DFT results

| formula | space group | experiment | functional | volume [Å³/atom] |
|---|---|---|---|---|
| LiZnPS$_4$ | I-4 | volume = 20.96 Å³/atom (diffraction) | r2SCAN | 21.4 |
| CaThH$_6$ | R-3m | - | r2SCAN | 9.9 |